First-principles data

crystal  space group  system  method  remark  result  experiment
Mg₂BVO₆  No. 146  -4.5% uniaxial strain along [11-20]  DFT (PBEsol)  doubtful  mean electron effective mass 3.16 m_e  -
ordered Si₀.₅Sn₀.₅  No. 166  +1% biaxial strain in the (11-20) plane  GFN1-xTB (tight binding)  -  volume 27.5 Å³/atom  -
alpha-Sn  Fd-3m  -  BLYP  doubtful  density of states within about 0.2 eV of the Fermi level 0.127 states/eV per atom  -
InGa₂AlO₆  No. 8  +1.5% biaxial strain in the (001) plane  HSE06@PBE  -  calculated band gap 3.94 eV  -
ordered W₀.₅Mo₀.₅S₂  No. 187  +1% biaxial strain in the (0001) plane  DFT (PBE)  -  calculated band gap 0.77 eV  unstrained W0.5Mo0.5S2 (alloy, P63/mmc): band gap 1.4 eV (photoluminescence at ambient conditions)
ordered ZnS₀.₈Te₀.₂  No. 119  -  DFT (PBEsol)  -  mean electron effective mass 0.15 m_e  -
ordered Ga₀.₅Al₀.₅As  No. 8  -1.6% uniaxial strain along [100]  MACE-MPA-0+D3(BJ) (machine-learned potential)  -  volume 22.7 Å³/atom  -
L12 Au3Ni  Pm-3m  at 8 GPa  DFT (PBE)  -  mean Fermi velocity 4.872 10⁵ m/s  -